Computed values

Experimentally, CdCu2SiTe4 (stannite, I-42m) at ambient pressure has a = 6.11, c = 11.811 Å (300 K). Experimentally, CdCu2SiTe4 (tetragonal, I-42m) at ambient pressure has a density of 5.8811 g/cm³ (calculated from X-ray cell). PBEsol predicts that stannite CdCu2SiTe4 (P = 4 GPa) has a lattice constant a of 5.967 Å, a lattice constant c of 11.51 Å, a density of 6.304 g/cm³, a mean distance to the nearest neighbour of 2.524 Å, a shortest distance from Cd to its first shell of neighbours of 2.748 Å and a longest distance from Cd to its first shell of neighbours of 2.748 Å.
PBEsol predicts that ordered In0.5Al0.25Ga0.25As (P3m1) (P = 1.5 GPa) has a lattice constant a of 4.114 Å, a lattice constant c of 13.57 Å, a density of 5.226 g/cm³, a mean distance to the nearest neighbour of 2.487 Å, a shortest distance from As to its first shell of neighbours of 2.442 Å and a longest distance from As to its first shell of neighbours of 2.613 Å.
r²SCAN predicts that Mg2GeZnS4 (P4mm) has a lattice constant a of 3.694 Å, a lattice constant c of 10.46 Å, a density of 3.663 g/cm³, a mean distance to the nearest neighbour of 2.549 Å, a shortest distance from Ge to its first shell of neighbours of 2.542 Å and a longest distance from Ge to its first shell of neighbours of 2.789 Å.
PBEsol gives Al5InP2As4 (Pmm2) (biaxial ε∥ = -2.4%, (010) plane) a lattice constant a of 3.915 Å, a lattice constant b of 4.090 Å, a lattice constant c of 16.62 Å, a density of 3.815 g/cm³, a mean distance to the nearest neighbour of 2.407 Å and a shortest distance from In to its first shell of neighbours of 2.511 Å.
In the lab, Bi2CoTi4 (I4/mcm) shows a = 10.506 Å (X-ray diffraction). PBE gives Bi2CoTi4 (I4/mcm) a lattice constant a of 10.60 Å and a lattice constant c of 4.868 Å.
PBE predicts that LaKSi4 (Pmmm) has a lattice constant a of 3.975 Å, a lattice constant b of 4.677 Å, a lattice constant c of 7.407 Å, a density of 3.502 g/cm³, a mean distance to the nearest neighbour of 2.666 Å and a shortest distance from La to its first shell of neighbours of 3.284 Å.
Experiment gives unstrained MnSe (cubic, Fm-3m) a density of 5.35 g/cm³. PBE predicts that MnSe (manganese selenide) (R-3m) (biaxial ε∥ = +1%, (0001) plane) has a lattice constant a of 3.858 Å, a lattice constant c of 9.224 Å, a density of 5.609 g/cm³, a mean distance to the nearest neighbour of 2.707 Å, a shortest distance from Mn to its first shell of neighbours of 2.707 Å and a longest distance from Mn to its first shell of neighbours of 2.707 Å.
PBEsol predicts that ScGdTe2 (R-3m) has a lattice constant a of 4.229 Å, a lattice constant c of 20.70 Å, a density of 7.108 g/cm³, a mean distance to the nearest neighbour of 2.955 Å, a shortest distance from Gd to its first shell of neighbours of 3.064 Å and a longest distance from Gd to its first shell of neighbours of 3.064 Å.
PBEsol predicts that Al10NbW (P312) (-1% uniaxial deformation along [0001]) has a lattice constant a of 4.931 Å, a lattice constant c of 8.843 Å, a density of 4.873 g/cm³, a mean distance to the nearest neighbour of 2.742 Å, a shortest distance from W to its first shell of neighbours of 2.730 Å and a longest distance from W to its first shell of neighbours of 2.847 Å.
PBE+U predicts that Zn2Mn4Na2O7 (P42/mnm) has a lattice constant a of 11.08 Å and a lattice constant c of 3.377 Å.
r²SCAN predicts that Sn2PbSi5 (Cmm2) (+2% biaxial strain in the (001) plane) has a lattice constant a of 8.412 Å, a lattice constant b of 8.532 Å, a lattice constant c of 5.834 Å, a density of 4.641 g/cm³, a mean distance to the nearest neighbour of 2.511 Å and a shortest distance from Pb to its first shell of neighbours of 2.644 Å.
PBEsol predicts that ordered ScTa0.5Nb0.5O4 (P2) (-2.4% uniaxial deformation along [100]) has a lattice constant a of 4.692 Å, a lattice constant b of 5.740 Å, a lattice constant c of 5.132 Å, a density of 5.909 g/cm³, a mean distance to the nearest neighbour of 1.946 Å and a shortest distance from Ta to its first shell of neighbours of 1.898 Å.
PBE+U gives Lu2Mn2BiO7 (Cmc21) a lattice constant a of 20.17 Å, a lattice constant b of 5.665 Å and a lattice constant c of 5.581 Å.
PBE+U gives ReFe6Ba4O16 (C2) a lattice constant a of 14.37 Å, a lattice constant b of 10.29 Å, a lattice constant c of 10.07 Å and a β of the conventional cell of 134.4 °.
rVV10 gives PdPtSe4O10 (P-1) (+1.6% uniaxial strain along [001]) a lattice constant a of 5.713 Å, a lattice constant b of 6.725 Å, a lattice constant c of 7.187 Å, a density of 5.400 g/cm³, a mean distance to the nearest neighbour of 1.788 Å and a shortest distance from Pd to its first shell of neighbours of 2.061 Å.
When GaAs (P63mc) is measured, a = 3.989, c = 6.564 Å (powder). When GaAs (cubic, F-43m) is measured, the density is 5.3 g/cm³ (single crystal). PBEsol predicts that wurtzite GaAs (P63mc) has a lattice constant a of 4.010 Å, a lattice constant c of 6.609 Å, a density of 5.218 g/cm³, a mean distance to the nearest neighbour of 2.461 Å, a shortest distance from As to its first shell of neighbours of 2.461 Å and a longest distance from As to its first shell of neighbours of 2.472 Å.
r²SCAN predicts that ordered Zr0.5Ti0.5Si (Pmn21) (-3% uniaxial deformation along [010]) has a lattice constant a of 3.758 Å, a lattice constant b of 6.552 Å, a lattice constant c of 5.199 Å, a density of 5.066 g/cm³, a mean distance to the nearest neighbour of 2.537 Å and a shortest distance from Ti to its first shell of neighbours of 2.569 Å.
When unstrained InNaS2 (α-NaFeO2 type, R-3m) is measured, a = 3.803, c = 19.89 Å (X-ray diffraction). PBE gives InNaS2 (R-3m) (biaxial ε∥ = +2.4%, (0001) plane) a lattice constant a of 3.943 Å, a lattice constant c of 19.80 Å, a density of 3.775 g/cm³, a mean distance to the nearest neighbour of 2.755 Å, a shortest distance from In to its first shell of neighbours of 2.693 Å and a longest distance from In to its first shell of neighbours of 2.693 Å.
PBE+U predicts that VMnMgO4 (Cmcm) has a lattice constant a of 5.781 Å, a lattice constant b of 8.954 Å and a lattice constant c of 6.528 Å.
PBEsol predicts that ordered W0.5Mo0.5 (Amm2) (+1.5% uniaxial deformation along [010]) has a lattice constant a of 4.427 Å, a lattice constant b of 3.189 Å, a lattice constant c of 13.28 Å, a density of 14.87 g/cm³, a mean distance to the nearest neighbour of 2.724 Å and a shortest distance from W to its first shell of neighbours of 2.722 Å.
As measured, unstrained ZnMn2O4 (hetaerolite, tetragonal, I41/amd) has a density of 5.18 g/cm³ (specific gravity of mineral). As measured, unstrained ZnMn2O4 (tetragonally distorted spinel, I41/amd) has a = 8.087 Å (298 K, face-centred pseudo-cubic cell). PBEsol predicts that ZnMn2O4 (zinc manganite) (I41/amd) (+2.4% uniaxial deformation along [001]) (remark: not the ground state) has a lattice constant a of 5.657 Å, a lattice constant c of 9.515 Å, a density of 5.218 g/cm³, a mean distance to the nearest neighbour of 1.923 Å, a shortest distance from O to its first shell of neighbours of 1.914 Å and a longest distance from O to its first shell of neighbours of 1.978 Å.
In experiments on Li9Ge4 (Cmcm), the density is 2.71 g/cm³ (single crystal, X-ray density, X-ray diffraction). PBE gives Li9Ge4 (P63/mmc) a lattice constant a of 4.475 Å, a lattice constant c of 23.79 Å, a density of 2.841 g/cm³ and a mean distance to the nearest neighbour of 2.604 Å.
PBE predicts that In3Ga2AlN6 (P3m1) has a lattice constant a of 3.379 Å, a lattice constant c of 16.62 Å, a density of 6.012 g/cm³ and a mean distance to the nearest neighbour of 2.011 Å.
PBE predicts that Al3YLa2O9 (Cmmm) has a lattice constant a of 5.341 Å, a lattice constant b of 16.01 Å, a lattice constant c of 3.774 Å, a density of 6.090 g/cm³ and a mean distance to the nearest neighbour of 2.035 Å.
PBEsol gives Mg4Cd3S4Se3 (R3m) (biaxial ε∥ = -1.2%, (11-20) plane) a lattice constant a of 4.112 Å, a lattice constant c of 69.92 Å, a density of 3.845 g/cm³, a mean distance to the nearest neighbour of 2.481 Å, a shortest distance from Se to its first shell of neighbours of 2.533 Å and a longest distance from Se to its first shell of neighbours of 2.624 Å.
PBEsol predicts that CrNb3Ti2N6 (P3m1) has a lattice constant a of 3.019 Å, a lattice constant c of 14.81 Å, a density of 7.250 g/cm³ and a mean distance to the nearest neighbour of 2.118 Å.
r²SCAN predicts that NiPtSi2 (Pmc21) (+2.4% uniaxial deformation along [010]) has a lattice constant a of 3.416 Å, a lattice constant b of 5.951 Å, a lattice constant c of 5.346 Å, a density of 9.471 g/cm³, a mean distance to the nearest neighbour of 2.327 Å and a shortest distance from Si to its first shell of neighbours of 2.305 Å.
r²SCAN predicts that ordered NbAs0.375P0.625 (Cm) (biaxial ε∥ = +2%, (001) plane) has a lattice constant a of 12.30 Å, a lattice constant b of 3.443 Å, a lattice constant c of 13.38 Å, a density of 6.871 g/cm³, a mean distance to the nearest neighbour of 2.571 Å and a shortest distance from Nb to its first shell of neighbours of 2.542 Å.
PBE gives ZnMg6S7 (R-3m) a lattice constant a of 3.683 Å, a lattice constant c of 63.08 Å, a density of 2.928 g/cm³, a mean distance to the nearest neighbour of 2.600 Å, a shortest distance from Mg to its first shell of neighbours of 2.607 Å and a longest distance from Mg to its first shell of neighbours of 2.616 Å.
When MoB2 (hexagonal, P6/mmm) at ambient pressure is measured, the density is 8 g/cm³. PBEsol gives MoB2 (molybdenum diboride) (P63/mmc) (P = 4 GPa) a lattice constant a of 2.985 Å, a lattice constant c of 13.83 Å, a density of 7.317 g/cm³, a mean distance to the nearest neighbour of 1.921 Å, a shortest distance from B to its first shell of neighbours of 1.724 Å and a longest distance from B to its first shell of neighbours of 1.837 Å.
PBE+D3(BJ) gives ordered W0.75Mo0.25Se2 (Imm2) (biaxial ε∥ = -2.25%, (010) plane) a lattice constant a of 3.207 Å, a lattice constant b of 25.77 Å, a lattice constant c of 5.554 Å, a density of 9.255 g/cm³, a mean distance to the nearest neighbour of 2.521 Å and a shortest distance from Se to its first shell of neighbours of 2.516 Å.
Experimentally, Ni3Mn2La (P6/mmm) has a = 5.174, c = 4.145 Å (CaCu5 type, powder, nominal composition, neutron diffraction). PBEsol predicts that Ni3Mn2La (P6/mmm) has a lattice constant a of 5.094 Å, a lattice constant c of 3.914 Å, a density of 8.020 g/cm³ and a mean distance to the nearest neighbour of 2.530 Å.